DFT results

epsilon-InSe (P-6m2), sheet, 1 layer; rev-vdW-DF2; calculated minimum direct band gap 1.573 eV; vs measured: InSe (P-6m2): optical gap 1.9 eV (film, 2 layers, 300 K, photoluminescence)
Pd4Cd2Ag3 (Immm, no. 71); DFT (PBEsol); formation energy from the elements -0.18 eV/atom
MnPt2Sn4 (R-3m); DFT (r2SCAN); cell parameter a 4.373 Å; unit cell dimension c 27.38 Å
chalcopyrite-type ZnSiP2, Zn-site Ru, 10% Ru substitution; PBEsol+SOC; total spin magnetic moment of the cell 1.994 μ_B; largest on-site spin moment 0.785 μ_B; largest magnitude of the atomic orbital moment μL 0.018 μ_B
MgCd3STe3 (P3m1), (11-20) surface, 11.1 Å film; mBEEF (remark: doubtful: it includes the strain energy of another functional's geometry); surface energy γ 0.16 J/m²
ZnGa2Se3Te (C2); vdW-DF-cx (remark: doubtful: it includes the strain energy of another functional's geometry); formation energy from the elements -0.51 eV/atom
HfVMn4 (F-43m, no. 216), neutral vanadium vacancy defect, 24-atom simulation cell; DFT (r2SCAN) (remark: doubtful); average outward displacement of the defect's nearest neighbors 0.070 Å; maximum host-atom displacement 0.144 Å
Pt5Se3S (P1); PET-MAD-S 1.6 (machine-learned potential); modulus of rigidity (Hill average) 52.32 GPa; modulus of elasticity (Hill average) 139.4 GPa; maximum zone-centre vibrational frequency of the computational cell 329.7 cm^-1; mixing energy relative to Pt5Se4 and Pt5S4 in the P21/c structure 3.116 meV per atom; Poisson's ratio νH in the Hill approximation 0.332; polycrystalline longitudinal sound velocity 4.082 km/s
MgIrP (P21/c, no. 14), (010) facet, slab thickness = 7.7 Å; r2SCAN+SOC; D(E) averaged from about 0.2 eV below to about 0.2 eV above EF 0.373 states/eV per atom
V2Ni3 (Cmcm, no. 63); PBEsol+SOC; magnetization M 0.25 μB per atom
NbFe4Pt5 (P4/mmm, no. 123); MGGAC; calculated VBM–CBM gap 0.00 eV
Ag3Au3Cu (Imm2, no. 44); BEEF-vdW; D(E) averaged from about 0.4 eV below to about 0.4 eV above EF 0.264 states/eV per atom
Ga7P3As3Sb (Imm2, no. 44), Ga-site Fe (site 7 of 7), 1 out of 14; DFT (r2SCAN) (remark: doubtful: the moment doesn't fit the electron count, so bands are partly filled on this k-mesh); calculated highest occupied to lowest unoccupied eigenvalue gap 0.000 eV
LaRuIn4, film, in (001) orientation,, thickness ≈ 15 Å, indices referred to the ordered cell, Ga substituted for the outermost In; DFT (r2SCAN); electron work function 3.16 eV
Sr2Ag4BiSb3 (P-4m2); r2SCAN+SOC; D(E) averaged from about 0.4 eV below to about 0.4 eV above EF 0.242 states/eV per atom
Ba2RuAlO6 (R-3m); rev-vdW-DF2 (remark: not the ground state); largest on-site spin moment 1.834 μ_B
β-RbCO2, O-site S (site 1 of 2), 1 out of 16; DFT (PBEsol); calculated largest gap near EF 2.234 eV; calculated highest occupied to lowest unoccupied eigenvalue gap 2.234 eV
Nb2WMoC4 (P3m1, no. 156); DFT (PBEsol); bulk elastic modulus 334 GPa
Ni2CuAl4 (R-3m), (11-20) surface, 10.1 Å film; rev-vdW-DF2; D(E) averaged from about 0.2 eV below to about 0.2 eV above EF 0.367 states/eV per atom
BeCN2 (I-42d, no. 122), (110) facet, slab thickness = 8.1 Å; DFT (r2SCAN); calculated VBM–CBM gap 4.96 eV
V8Pt (I4/mmm), (101) surface, 5.7 Å film; GAM; calculated VBM–CBM gap 0.00 eV
HfCuSi2 (P4/nmm, no. 129), (100) facet, slab thickness = 5.5 Å; DFT (r2SCAN); average nearest-neighbor distance ⟨dNN⟩ 2.470 Å; distance between the top and bottom atomic planes of the slab 3.690 Å; closest atom–atom distance 2.307 Å
Co5Pd2 (C2/m), (100) surface, 8.4 Å film; DFT-LDA; electron work function 5.02 eV
CaNi2RuO6 (R3), neutral He interstitial, 40-atom cell; DFT (r2SCAN) (remark: doubtful); D(E) averaged from about 0.4 eV below to about 0.4 eV above EF 0.226 states/eV per atom; electron spin polarization in an energy window around EF 21.10 %; total spin magnetic moment of the cell 24 μ_B
Fe7Co (P-6m2, no. 187), (11-20) facet, slab thickness = 6.1 Å; DFT (PBEsol) (remark: doubtful); D(E) averaged from about 0.2 eV below to about 0.2 eV above EF 1.215 states/eV per atom; electron spin polarization in an energy window around EF 2.81 %; largest on-site spin moment 2.643 μ_B
Mg4Zn3 (P6/mmm, no. 191), Mg-site Ag (14-fold site), 1 out of 24; DFT (PBEsol); ΔE_sub -0.23 eV
NiAu4Cu5 (P4/mmm, no. 123), (110) facet, slab thickness = 7.9 Å; MACE-MPA-0 (machine-learned potential); surface energy γ 1.10 J/m²
CoCu3Al4 (P4/mmm, no. 123), (110) facet, slab thickness = 6.2 Å; DFT (r2SCAN); magnetization M 0.11 μB per atom
Ga2AlB2P5 (Cm, no. 8), (010) facet, slab thickness = 7.1 Å; DFT (PBEsol); E_vac − E_VBM 5.42 eV
ZnTiO3 (P-1), neutral O vacancy (4-fold site), 30-atom cell; hybrid DFT (HSE06); calculated largest gap near EF 2.857 eV; calculated highest occupied to lowest unoccupied eigenvalue gap 2.857 eV; vs measured: undoped ZnTiO3 (R-3): band gap 3.1 eV
RuI3 (R-3, no. 148), 2D form, 5L; r2SCAN+rVV10; cleavage energy Ecl 0.27 J/m²
BaPt3 (C2/m), neutral Pt vacancy (site 2 of 3), 36-atom cell; DFT (PBEsol); D(E) averaged from about 0.4 eV below to about 0.4 eV above EF 0.548 states/eV per atom